Q: What does GW (G0W0 from PBE) give for CuAu-ordered In0.5Ga0.5P (space group #115) (under biaxial strain of +1% in the (001) plane)?
A: The calculated bandgap is 1.3 eV.
In experiments on unstrained In0.5Ga0.5P (phase not stated), the band gap is 1.8 eV.

Task: estimate the DFT-PBEsol result for Cu3Fe3Sb2 (space group #115).
Answer: calculated bandgap 0.0 eV

Q: What does DFT-PBE give for W3Nb3C5 (space group #8) (+1.6% [100] uniaxial strain)?
A: The mean atomic volume is 12 Å3/atom.

Q: What does mBJ give for TlNbO4 (space group Cmmm) (remark: doubtful)?
A: The orientationally averaged effective hole mass (harmonic average) is 0.831 m₀.

Task: estimate the rev-vdW-DF2 result for Ga2Sn2O5 (space group #164) (remark: doubtful).
Answer: density of electronic states g(E) within roughly 0.2 eV on either side of the Fermi level 0.144 states/eV per atom

Q: What does DFT-PBEsol give for NbFeO4 (space group #65) (under biaxial strain of +2% in the (001) plane) (remark: not the ground state)?
A: The mean atomic volume is 11 Å3/atom.
In the lab, unstrained NbFeO4 (P2/c) shows a volume of 10.82 Å³/atom (diffraction).

Task: estimate the SevenNet-0 (machine-learned potential) result for NiPdGeSi (space group #6).
Answer: lowest optical phonon frequency at Γ (imaginary shown as negative) 72.74 cm^-1

Task: estimate the DFT-PBE result for ScYAlN3 (space group I4mm).
Answer: conduction-band effective mass 0.23 m₀